DFT results

orthorhombic Fe<sub>3</sub>AlGe<sub>2</sub> (space group Cmmm, No. 65)
functional: DFT-PBEsol
net magnetic moment μ: 0.70 μ_B/atom

tetragonal La<sub>2</sub>MnO<sub>4</sub> (space group I4/mmm, No. 139)
functional: DFT-PBEsol
remark: not the ground state
net magnetic moment μ: 0.51 μ_B/atom

Heusler MnCo<sub>2</sub>Ge
functional: r²SCAN+SOC
net magnetic moment μ: 1.26 μ_B/atom
measured: saturation moment per atom = 1.28 μB

cubic LaFeO3 (space group Pm-3m)
functional: DFT-PBEsol
net magnetic moment μ: 0.55 μ_B/atom
measured: LaFeO3 (orthorhombic perovskite, Pnma): saturation moment per atom = 0.0088 μB (single crystal, in a saturating field, weak ferromagnetic moment of canted antiferromagnet, bulk)

trigonal Ta<sub>2</sub>Re<sub>2</sub>S<sub>7</sub>Se (space group P3m1, No. 156)
functional: rVV10
net magnetic moment μ: 0.06 μ_B/atom

orthorhombic Co<sub>5</sub>Al (space group Cmmm, No. 65)
functional: DFT (r2SCAN)
net magnetic moment μ: 1.37 μ_B/atom

monoclinic Zn<sub>3</sub>Pt<sub>6</sub>CoNi<sub>2</sub> (space group C2/m, No. 12)
functional: hybrid DFT (HSE06)
remark: doubtful
net magnetic moment μ: 0.46 μ_B/atom

rhombohedral FeAuF<sub>6</sub> (space group R-3, No. 148), ε<sub>biax</sub> = +1.6% in the (10-10) plane
functional: hybrid DFT (HSE06)
net magnetic moment μ: 0.38 μ_B/atom

Ca2Co2AgAuGe4 (space group C222)
functional: DFT (r2SCAN)
remark: not the ground state
net magnetic moment μ: 0.34 μ_B/atom

tetragonal Ag<sub>2</sub>CoSnS<sub>4</sub> (space group I-42m, No. 121), ε<sub>biax</sub> = +0.8% in the (100) plane
functional: HISS
net magnetic moment μ: 0.00 μ_B/atom

cubic Ni<sub>3</sub>In (space group Pm-3m, No. 221), +2.4% [001] uniaxial strain
functional: r²SCAN+rVV10
net magnetic moment μ: 0.24 μ_B/atom

R-phase BiFeO<sub>3</sub>, +2% (10-10) biaxial strain, out-of-plane dimension fixed
functional: r²SCAN+rVV10
net magnetic moment μ: 0.00 μ_B/atom
measured: BiFeO3 (perovskite): saturation moment per atom = 0.01 μB (in a saturating field, 5 K, weak ferromagnetism of canted antiferromagnet, epitaxial film, SQUID magnetometry)

tetragonal K<sub>2</sub>MnCl<sub>4</sub>Br<sub>2</sub> (space group I4/mmm, No. 139), +2.4% (001) biaxial strain, out-of-plane dimension fixed
functional: r²SCAN+rVV10
net magnetic moment μ: 0.33 μ_B/atom

hexagonal Gd<sub>2</sub>O<sub>3</sub> (space group P-3m1, No. 164), -3.6% (10-10) biaxial strain, out-of-plane dimension fixed
functional: DFT (r2SCAN)
net magnetic moment μ: 2.80 μ_B/atom

tetragonal RbMnSe<sub>2</sub> (space group I-4m2, No. 119)
functional: DFT-PBEsol
net magnetic moment μ: 1.00 μ_B/atom

monoclinic MgV<sub>2</sub>S<sub>4</sub> (space group C2/m, No. 12), at the lattice parameters of MgV<sub>2</sub>Se<sub>4</sub>
functional: DFT-PBEsol
net magnetic moment μ: 0.05 μ_B/atom

Fe3Cu (space group I4/mmm)
functional: DFT (LDA)
net magnetic moment μ: 1.84 μ_B/atom

hexagonal PtNi<sub>5</sub> (space group P-6m2, No. 187)
functional: DFT (r2SCAN)
net magnetic moment μ: 0.67 μ_B/atom

orthorhombic Ba<sub>2</sub>FeO<sub>3</sub> (space group Immm, No. 71)
functional: r²SCAN+SOC
net magnetic moment μ: 0.50 μ_B/atom

tetragonal LaMn<sub>2</sub>AlGaC (space group P4mm, No. 99)
functional: DFT (LDA)
net magnetic moment μ: 0.20 μ_B/atom

orthorhombic PrIrPt (space group Imma, No. 74), -1% [100] uniaxial strain
functional: DFT (LDA)
net magnetic moment μ: 0.66 μ_B/atom

alpha-Sr<sub>2</sub>VO<sub>4</sub>, +3% (001) biaxial strain, out-of-plane dimension fixed
functional: optB88-vdW
net magnetic moment μ: 0.12 μ_B/atom

hexagonal MgCoMn<sub>3</sub>O<sub>8</sub> (space group P6<sub>3</sub>mc, No. 186)
functional: DFT (r2SCAN)
remark: not the ground state
net magnetic moment μ: 0.92 μ_B/atom

InVO2 (space group R-3m), +3% shear strain between [0001] and [1-100]
functional: DFT-PBEsol
net magnetic moment μ: 0.42 μ_B/atom

CsScMnCl6 (space group P312)
functional: DFT-PBEsol
net magnetic moment μ: 0.56 μ_B/atom

tetragonal Mn<sub>3</sub>FeAl<sub>4</sub> (space group P4/mmm, No. 123)
functional: HSE03
remark: doubtful: it relaxed to a cell whose proportions differ from the given one's by over 8%
net magnetic moment μ: 1.68 μ_B/atom

tetragonal Rb<sub>2</sub>MoH<sub>4</sub>Br<sub>2</sub> (space group I4/mmm, No. 139)
functional: r²SCAN+rVV10
net magnetic moment μ: 0.22 μ_B/atom

tetragonal FeRu<sub>3</sub>Al<sub>4</sub> (space group P4/mmm, No. 123)
functional: hybrid DFT (HSE06)
net magnetic moment μ: 0.33 μ_B/atom

Ba2FeTaO6 (space group Fm-3m)
functional: PBEsol+SOC
remark: not the ground state
net magnetic moment μ: 0.50 μ_B/atom

InTiAl2Sb4 (space group I-4)
functional: hybrid DFT (HSE06)
net magnetic moment μ: 0.12 μ_B/atom

CuSeO3 (space group P21/m), on the lattice of AgSeO3
functional: hybrid DFT (HSE06)
net magnetic moment μ: 0.20 μ_B/atom
measured: unstrained CuSeO3 (Pnma): saturation moment per atom = 0.14 μB (powder, magnetometry)

L12 Ni<sub>3</sub>Pd (space group Pm-3m, No. 221)
functional: DFT-PBEsol
net magnetic moment μ: 0.60 μ_B/atom
measured: Ni0.75Pd0.25 (alloy, Fm-3m): saturation moment per atom = 0.59 μB